Calculated properties

r²SCAN+D3(BJ) gives C12H16CdN2O8 (space group C2/m, no. 12) (1.5 GPa) (remark: doubtful) a m_h* (harmonic average over directions) of 3.729 m_0.

GGA-PBEsol gives Mg2PbGeO4 (space group Cm, no. 8) (remark: doubtful) a m_h* (harmonic average over directions) of 1.279 m_0.

LDA gives cubic caesium lead bromide (uniaxial ε_[110] = +1%, ε_⊥ = 0) a m_h* (harmonic average over directions) of 0.111 m_0, an energy difference ΔE with respect to the unstrained lattice of 0.426 meV/atom and a σ (uniaxial, tension positive) of 0.381 GPa. Experiment gives unstrained CsPbBr3 (Pnma) a hole mass of 0.26 m_e (angle-resolved photoelectron spectroscopy).

GGA-PBEsol predicts that Rb3K2LiP2 (space group R-3m, no. 166) has a m_h* (harmonic average over directions) of 1.575 m_0, a VRH shear modulus G of 7.98 GPa, a VRH Young's modulus of 20.56 GPa, a C11 of 33.04 GPa and a C12 of 12.95 GPa.

r²SCAN+rVV10 predicts that C5H9Cl4Hg2NO2 (space group P1) (remark: doubtful) has a m_h* (harmonic average over directions) of 7.886 m_0.

r²SCAN gives MgGaSiN3 (space group Cc, no. 9) (+1% biaxial strain parallel to (001)) a m_h* (harmonic average over directions) of 1.303 m_0, an energy difference ΔE with respect to the unstrained lattice of 2.600 meV/atom and a ⟨σ_∥⟩ (tension positive) of 4.030 GPa.

GGA-PBEsol predicts that rubidium tellurate (Rb2TeO4) (space group I4/mmm, no. 139) has a m_h* (harmonic average over directions) of 2.259 m_0, a VRH shear modulus G of 35.83 GPa, a VRH Young's modulus of 89.79 GPa, a C11 of 184.5 GPa and a C12 of 27.50 GPa.

r²SCAN gives Rb2Na2Pb4SbAs3 (space group Cm) a m_h* (harmonic average over directions) of 0.420 m_0.

r²SCAN predicts that CdSnBr6 (space group P-3, no. 147) (remark: doubtful) has a m_h* (harmonic average over directions) of 3.211 m_0.

GGA-PBEsol gives Na5AuCl4 (space group C2/m, no. 12) (remark: doubtful) a m_h* (harmonic average over directions) of 0.942 m_0.

LDA gives strontium titanium oxide (SrTiO3) (space group P4mm, no. 99) (remark: doubtful) a m_h* (harmonic average over directions) of 1.107 m_0.

r²SCAN predicts that HfTiMo2O10 (space group P-1) (remark: doubtful) has a m_h* (harmonic average over directions) of 0.650 m_0.

PBEsol+D3 predicts that MgLi2SnS4 (space group I-42m, no. 121) (remark: doubtful) has a m_h* (harmonic average over directions) of 0.705 m_0.

GGA-PBEsol predicts that ordered BeSe0.5S0.5 (space group P-4m2, no. 115) has a m_h* (harmonic average over directions) of 0.406 m_0.

GGA-PBEsol predicts that CsIBr6 (space group C2/m, no. 12) has a m_h* (harmonic average over directions) of 0.346 m_0, a VRH shear modulus G of 4.63 GPa, a VRH Young's modulus of 11.79 GPa, an energy relative to the P-1 phase of 47.02 meV/atom and a Poisson's ratio from the Hill-averaged bulk and shear moduli of 0.274.

GGA-PBEsol gives Pb4GaTaO8 (space group Cmmm, no. 65) (with the lattice vectors of Ba4GaTaO8) (remark: doubtful) a m_h* (harmonic average over directions) of 0.522 m_0.